Simulation summary

crystal & symmetry & case & theory & remark & result & experiment \\
\hline
LiGaTe$_2$ & R3m, #160 & - & RPBE & doubtful & average DOS within approximately ±0.2 eV of the Fermi level 0.035 states/eV per atom & - \\
Bi$_3$SbTe$_6$ & Pm, #6 & 2D form, 2-layer & PBE+D3(BJ) & doubtful & VBM depth below vacuum 4.87 eV & - \\
Pb$_5$SnSe$_6$ & P2/m, #10 & substitutional silver impurity at the lead site (AgPb) (site 3 of 3), 1 out of 10 & PBE & - & calculated highest occupied to lowest unoccupied eigenvalue gap 0.000 eV & - \\
Bi2Te2Se & R-3m & sheet, 1 layer & HSE06 & - & calculated lowest direct band-gap energy E$_{dir}$ 1.720 eV & bulk Bi2Te2Se (R-3m): band gap = 0.3 eV \\
Si$_4$C$_3$Ge & Amm2, #38 & neutral carbon self-interstitial (C$_{\mathrm{i}}$), periodic cell with 48 atoms & LDA & - & average DOS within approximately ±0.4 eV of the Fermi level 0.049 states/eV per atom & - \\
NiSe & - & (11$\bar{2}$0) slab, thickness ≈ 10 Å, Te substituted for the outermost Se & PBE+D2 & - & average DOS within approximately ±0.2 eV of the Fermi level 0.519 states/eV per atom & - \\
cubic AlSb & - & (110) facet, 11.0 Å thick layer & LDA & - & calculated lowest direct band-gap energy E$_{dir}$ 1.173 eV & bulk AlSb (F-43m): smallest direct gap = 2.22 eV \\
GaAlNP & Cm, #8 & - & PBEsol & - & minimum nearest-neighbour distance 1.961 Å & - \\
Ir$_5$CoAl$_6$ & Cmmm, #65 & (010) facet, 19.1 Å thick layer & PBE & - & magnetization M 0.03 μ_B/atom & - \\
In2Al2AsPSb2 & Pm & - & revPBE+D3(BJ) & - & ΔE$_f$ -0.08 eV/atom & - \\
Hf$_2$N$_2$O & C2/c, #15 & (001) facet, 4.8 Å thick layer & LDA & - & VBM depth below vacuum 2.93 eV & - \\
MnFe2Ni9 & P-3m1 & (0001) surface, 6.1 Å film & PBEsol & - & work function φ 5.17 eV & - \\